r2SCAN+D3 run on yttrium chromate(V) (I41/amd, tetragonal) (remark: D3 may have made this false) finished: net moment = 0.17 μB per atom
DFT-LDA run on chromium(III) oxide chloride (Pmmn, orthorhombic) (remark: in its own antiferromagnetic order) finished: net moment = 0.00 μB per atom
B3LYP run on Cr23C6 (Fm-3m, cubic) finished: net moment = 0.14 μB per atom
optB88-vdW run on MnGa4 (Im-3m, cubic) (remark: in its own antiferromagnetic order) finished: net moment = 0.00 μB per atom
vdW-DF3-opt2 run on O'3-NaNiO2 (C2/m) finished: net moment = 0.25 μB per atom
r2SCAN0 run on fluorite-type LaH2 (Fm-3m) finished: net moment = 0.00 μB per atom
r2SCAN+rVV10 run on RuO2 (Pa-3) (remark: in its own antiferromagnetic order) finished: net moment = 0.00 μB per atom
HSEsol run on thortveitite-type manganous pyrophosphate (remark: in its own antiferromagnetic order) finished: net moment = 0.00 μB per atom
revPBE+D3 run on 1T-titanium(IV) telluride (P-3m1, trigonal) finished: net moment = 0.00 μB per atom
vdW-DF3-opt2 run on C14 TiCr2 (P63/mmc) finished: net moment = 0.00 μB per atom
r2SCANh run on Ni3TeO6 (R3) (remark: in its own antiferromagnetic order) finished: net moment = 0.00 μB per atom
LAK run on chromite (FeCr2O4) (remark: in its own antiferromagnetic order) finished: net moment = 0.00 μB per atom [experiment: saturation moment per atom 0.11 μB (spinel)]
r2SCAN+D4 run on spinel cobalt(II) chromite (Fd-3m, cubic) finished: net moment = 0.43 μB per atom [experiment: saturation moment per atom 0.0257 μB (spinel)]
r2SCANh run on Fe2BP3O12 (P63/m, hexagonal) (remark: in its own antiferromagnetic order) finished: net moment = 0.00 μB per atom
vdW-DF2 run on manganese dibromide (P-3m1, trigonal) (remark: in its own antiferromagnetic order) finished: net moment = 0.00 μB per atom
RPBE run on CrBr3 (R-3) (remark: it relaxed far from the starting structure) finished: net moment = 0.75 μB per atom [experiment: saturation moment per atom 0.75 μB]
B3LYP run on B2 nickel titanium finished: net moment = 1.00 μB per atom
revPBE run on orthorhombic YFO (remark: in its own antiferromagnetic order) finished: net moment = 0.00 μB per atom
GGA-PBEsol run on La4FeSb2S10 (Pbcm, orthorhombic) finished: net moment = 0.24 μB per atom
HSE run on Na2Ti2Sb2O (I4/mmm, tetragonal) finished: net moment = 0.28 μB per atom
r2SCAN0 run on alpha-dimanganese trioxide (Pbca, orthorhombic) (remark: in its own antiferromagnetic order) finished: net moment = 0.00 μB per atom
r2SCAN+rVV10 run on CeOs4P12 (Im-3, cubic) (remark: in its own antiferromagnetic order) finished: net moment = 0.00 μB per atom
BLYP run on L21 Ni2MnIn finished: net moment = 1.06 μB per atom [experiment: saturation moment per atom 1.028 μB (5 K, SQUID magnetometry)]
optB88-vdW run on HoIr (Pm-3m, cubic) (remark: 4f moments left out) finished: net moment = 0.00 μB per atom
optB88-vdW run on uranium trisilicide (Pm-3m, cubic) finished: net moment = 0.00 μB per atom
vdW-DF2 run on CsMnBr3 (P63/mmc) (remark: in its own antiferromagnetic order) finished: net moment = 0.00 μB per atom
MS2 run on strontium iron arsenide (I4/mmm, tetragonal) (remark: in its own antiferromagnetic order) finished: net moment = 0.00 μB per atom
SCAN run on K3Mo10O30 (C2/m) finished: net moment = 0.00 μB per atom
r2SCANh run on Co2Si (Pnma) (remark: in its own antiferromagnetic order) finished: net moment = 0.00 μB per atom
LAK run on GdPt (Pnma) finished: net moment = 3.71 μB per atom [experiment: net moment 3.35 μB/atom (at 4.2 K, from the spontaneous magnetisation)]
GGA-PBE run on TiCoSn (F-43m) finished: net moment = 0.27 μB per atom [experiment: saturation moment per atom 0.119 μB (C1_b half-Heusler)]
RPBE run on FeBr2 (P-3m1) (remark: it relaxed far from the starting structure) finished: net moment = 1.33 μB per atom [experiment: saturation moment per atom 1.416 μB (in a saturating field, 4.2 K, magnetization above the metamagnetic transition at 3.15 T)]